Calculations on Ni$_3$SnTe$_4$ (C2/m) with r2SCAN+rVV10 yield a V/N of 21.1 Å³ per atom.
Calculations on ScIrTe (F-43m) with r2SCAN yield a V/N of 20.9 Å³ per atom.
Calculations on MoNi$_2$Si$_2$ (R-3m) with r2SCAN yield a V/N of 12.3 Å³ per atom.
Experiment gives CaCl2 (Pnnm) a volume of 28.09 Å³/atom (diffraction). Calculations on SrI2-type CaCl$_2$ with r2SCAN yield a V/N of 25.1 Å³ per atom.
With r2SCAN+rVV10, we obtain for BiIrO3 (Pc) a V/N of 13.6 Å³ per atom.
With r2SCAN, we obtain for GaBN$_2$ (Pm) a V/N of 10.2 Å³ per atom.
Calculations on AgGaSiO$_5$ (C2/c) with r2SCAN yield a V/N of 13.9 Å³ per atom.
Calculations on W$_3$Re$_2$B$_4$C$_3$ (P3m1) with r2SCAN yield a V/N of 9.8 Å³ per atom.
With r2SCAN, we obtain for LiAlSi2 (Imm2) a V/N of 18.1 Å³ per atom.
Calculations on ZrTi$_2$Ni$_3$As (P4/nmm) with r2SCAN yield a V/N of 14.2 Å³ per atom.
Calculations on MnGa$_2$Si$_3$ (Cmmm) with r2SCAN yield a V/N of 17.9 Å³ per atom.
With r2SCAN, we obtain for TiWB$_2$ (Pmc2$_1$) a V/N of 10.3 Å³ per atom.